Calculated properties

SCAN+rVV10 gives AgHSe (space group #39) (+1% equibiaxial strain in (100)) an average volume per atom of 20.1 Å³ per atom.
DFT (PBEsol) gives CoPdSi$_2$ (cobalt palladium silicide) (space group #26) an electrical resistivity at 300 K of 42.0 micro-ohm cm.
PET-OMat-S (machine-learned potential) gives HfPtNiZn (space group F-43m) (+1% biaxial strain in the (111) plane) an energy relative to the unstrained structure of 1.867 meV atom⁻¹ and an average in-plane normal stress (+ tensile, − compressive) of 2.047 GPa.
RS-DDH predicts that Br$_2$Cl$_4$Rb$_2$Zr (space group #139) (at the lattice parameters of Rb$_2$TiCl$_4$Br$_2$) has a calculated energy band gap of 5.48 eV. Experimentally, unstrained Br2Cl4Rb2Zr (alloy, Fm-3m) has an optical gap of 3.78 eV (optical band gap).
DFT (PBEsol) predicts that ordered BaSe$_{0.25}$Te$_{0.75}$ (space group #47) ((001)-plane biaxial strain: -2.4%, cell clamped out of plane) has a wavenumber of the lowest-lying optical phonon at the Brillouin zone centre (negative if imaginary) of 37.38 cm⁻¹, a mean clamped-ion dielectric constant of 6.351 and a static refractive index n(0) averaged over directions of 2.520.
hybrid DFT (HSE06) predicts that Pb$_3$CdSnS$_5$ (lead cadmium tin sulfide) (space group #160) has an a-axis length of 4.125 angstrom, a lattice parameter c of 50.53 angstrom, a ρ$_{calc}$ of 6.776 g/cm3 and an average nearest-neighbour interatomic distance of 2.891 angstrom.
hybrid DFT (HSE06) predicts that α-O$_7$V$_2$Zn$_2$ (+1% equibiaxial strain in (001)) has a calculated smallest direct gap of 4.187 eV.
hybrid DFT (HSE06) predicts that Cl$_4$CsGeRb (space group #107) has a wavenumber of the lowest-lying optical phonon at the Brillouin zone centre (negative if imaginary) of -123.9 cm⁻¹.